First-principles data

Formula & Symmetry & System & Theory & Remark & Result & expt. \\
\hline
HgInGaTe4 & I-4 & +2.25% biaxial strain in the (001) plane & PET-OMAD-S (machine-learned potential) & without LO-TO splitting & highest optical phonon frequency at Γ 202 cm-1 & - \\
Cr-Re compound Cr$_{3}$Re & No. 123 & - & rSCAN & - & V/N 12.2 A^3/atom & - \\
SnSiGe & No. 8 & +1.6% biaxial strain parallel to (100) & GFN1-xTB (tight binding) & without LO-TO splitting & highest optical phonon frequency at Γ 369 cm-1 & - \\
Sr$_{2}$ZrTiO$_{6}$ (strontium zirconium titanium oxide) & No. 87 & uniaxially strained by -2.25% along [110] & rigid-ion Morse (force field) & - & V/N 13.0 A^3/atom & - \\
B2 TiAu & No. 221 & - & PET-OMat-S (machine-learned potential) & without LO-TO splitting & highest optical phonon frequency at Γ 136 cm-1 & - \\
Cu$_{2}$Cd$_{3}$Sn$_{3}$O$_{8}$ (copper cadmium tin oxide) & No. 99 & - & r2SCAN+D3(BJ) & doubtful: it includes the strain energy of another functional's geometry & enthalpy of formation -0.99 eV/atom & - \\
Zn$_{6}$WO$_{8}$ (zinc tungsten oxide) & No. 225 & 6 GPa & PET-OMAD-S (machine-learned potential) & - & V/N 10.3 A^3/atom & - \\
SnBi$_{2}$Te$_{4}$ (tin bismuth telluride) & No. 119 & +1% axial strain along [001] at fixed cross-section & GGA-PBE & - & avg. NN distance r$_{NN}$ 3.157 Å; d$_{min}$(Bi–first shell) 3.152 Å; longest Bi bond length in the first coordination shell 3.163 Å & - \\
Sc$_{2}$YN$_{3}$ (scandium yttrium nitride) & No. 71 & - & GGA-PBEsol & doubtful & min. optical phonon freq. at Γ (imag. as negative) 134.7 cm-1 & - \\
hexagonal diamond Sn & No. 194 & - & PBE+D3(BJ) & doubtful & average DOS within approximately ±0.2 eV of the Fermi level 0.048 states/eV per atom & - \\
Cd$_{3}$HgS$_{2}$Se$_{2}$ & No. 25 & - & GGA-PBEsol & - & length of lattice vector a 4.221 Å; cell parameter along the b axis 4.224 Å; lattice parameter c 11.89 Å; density 5.951 g/cm3; avg. NN distance r$_{NN}$ 2.568 Å; d$_{min}$(Hg–first shell) 2.561 Å & - \\
ScInAl$_{2}$N$_{4}$ (scandium indium aluminum nitride) & No. 6 & - & GGA-PBE & doubtful & hole effective mass (harmonic mean over directions) 2.363 m_e & - \\
TaNb$_{2}$VO$_{10}$ (tantalum niobium vanadium oxide) & No. 6 & 1.5 GPa & PET-OMAD-S (machine-learned potential) & - & V/N 12.9 A^3/atom & - \\
C & - & sheet, uniaxially strained in-plane by +2%, normal to a shortest lattice vector, remaining dimensions unchanged & GGA-PBE & - & electron work function 4.50 eV & - \\
antifluorite Li$_{2}$Se & - & - & r²SCAN & - & V/N 18.1 A^3/atom & volume 18.05 Å³/atom (diffraction) \\
2H-SiC & P63mc & - & PW91 & - & calculated VBM–CBM gap 2.32 eV & band gap 3.3 eV (2H, indirect) \\